First-principles data

formula  space group  case  method  remark  highest-frequency Γ mode without LO–TO splitting [cm-1]  lab value
AlInSe$_3$  #12  -  MACE-MPA-0 (machine-learned potential)  without LO-TO splitting  260  -
Co$_3$Pt$_3$Nb$_2$  #115  -  MACE-MPA-0 (machine-learned potential)  without LO-TO splitting  221  -
Na3As-type Na$_3$Sb  -  -0.8% (0001) biaxial strain  RPBE  without LO-TO splitting  195  -
ordered Ge$_{0.25}$Si$_{0.75}$  #10  -  PET-MAD-S 1.6 (machine-learned potential)  without LO-TO splitting  494  Ge0.25Si0.75 (diamond-type random alloy, Fd-3m): highest zone-centre phonon = 502 cm⁻¹ (film, 300 K, Raman scattering)
SbScSeTe$_2$  #160  -  DFT (LDA)  without LO-TO splitting  245  -
PtReS$_4$  #10  -  DFT (LDA)  without LO-TO splitting  389  -
cubic In$_2$Ge$_2$O$_7$  -  4.5 GPa  DFT-PBEsol  without LO-TO splitting  805  -
BAlAs2  P-3m1  -  MACE-MPA-0 (machine-learned potential)  without LO-TO splitting  225  -
ordered GaSe$_{0.75}$S$_{0.25}$  #156  -3.6% (0001) biaxial strain, out-of-plane dimension fixed  PBE+D3(BJ)  without LO-TO splitting  348  unstrained GaSe0.75S0.25 (alloy, P-6m2): highest zone-centre phonon = 324.9 cm⁻¹ (300 K, Raman scattering)
Ni$_2$Co$_4$MoTa  #38  -  EAM (force field)  without LO-TO splitting  301  -
trigonal Se  P3121  -  RPBE+D3  without LO-TO splitting  226  highest zone-centre phonon = 236 cm⁻¹ (chain-structured selenium, powder, Raman spectroscopy)
Ba2NbSnO6  P4/mmm  -  SevenNet-0 (machine-learned potential)  without LO-TO splitting  517  -
Sn$_2$OsLiO$_6$  #225  -  MACE-MPA-0 (machine-learned potential)  without LO-TO splitting  732  -
NiAs-type NiTe  #194  -1.5% (0001) biaxial strain, out-of-plane dimension fixed  DFT-PBEsol  without LO-TO splitting  221  -
AlGa$_2$As$_3$  #44  uniaxial strain ε = -1.6% along [010]  PET-OMat-S (machine-learned potential)  without LO-TO splitting  351  -
Ga$_2$CaAs$_2$  #166  uniaxial strain ε = -2% along [11$\bar{2}$0]  DFT-PBE  without LO-TO splitting  265  -
ordered W$_{0.5}$Mo$_{0.5}$Se$_2$  -  2D sheet, uniaxially strained by +2.4% along a shortest lattice vector, transverse dimensions unchanged  DFT-PBEsol  without LO-TO splitting  340  -
Al$_2$B$_2$N$_3$P  #8  -  PET-MAD-S 1.6 (machine-learned potential)  without LO-TO splitting  959  -
PtSTe  R3m  -  optB88-vdW  without LO-TO splitting  229  -
ε-Fe  -  uniaxial strain ε = +3% along [11$\bar{2}$0]  EAM (force field)  without LO-TO splitting  248  -
Sb$_2$O$_3$  #227  -  r2SCAN+D3(BJ)  without LO-TO splitting  730  Sb2O3 (Pccn): highest zone-centre phonon = 683 cm⁻¹ (by Raman scattering)
Sn2CGe  Pmn21  -  MACE-MPA-0 (machine-learned potential)  without LO-TO splitting  456  -
ScYN$_2$  #123  [001], [110] shear strain component = +5.4%  MACE-MPA-0 (machine-learned potential)  without LO-TO splitting  516  -
Ir2NiCu  P-6m2  -  SevenNet-0 (machine-learned potential)  without LO-TO splitting  225  -